According to HSE06, AuPdTi4 (space group Cmmm, #65) has a theoretical energy band gap of 0.0 eV. According to HSE12s, FeSi-type RuSi (space group P213, #198) (ε_biax = +0.75% in the (001) plane) has a theoretical energy band gap of 0.7 eV. Measurements on unstrained RuSi (P213) find a band gap of 0.26 eV (electrical transport). At the PBEsol+D3(BJ)+U level, hexagonal Gd2O3 (space group P-3m1) (+3.38% shear strain between [1-100] and [0001]) shows a theoretical energy band gap of 3.7 eV. In the lab, unstrained Gd2O3 (Ia-3) shows a band gap of 5.5 eV. At the PBEsol+D3 level, Ba2AuSb (space group Fm-3m) shows a theoretical energy band gap of 0.5 eV. At the HSE06 level, InCuNi2 (space group P4/mmm, #123) shows a theoretical energy band gap of 0.0 eV. At the r2SCAN level, Ti2ZrHfAs2 (space group I4mm, #107) shows a theoretical energy band gap of 0.0 eV. According to HSE06, W3Mo3Nb4Ta2 (space group I4/mmm, #139) has a theoretical energy band gap of 0.0 eV. At the PBEsol level, Ni2PdCoN (space group P4/mmm, #123) shows a theoretical energy band gap of 0.0 eV.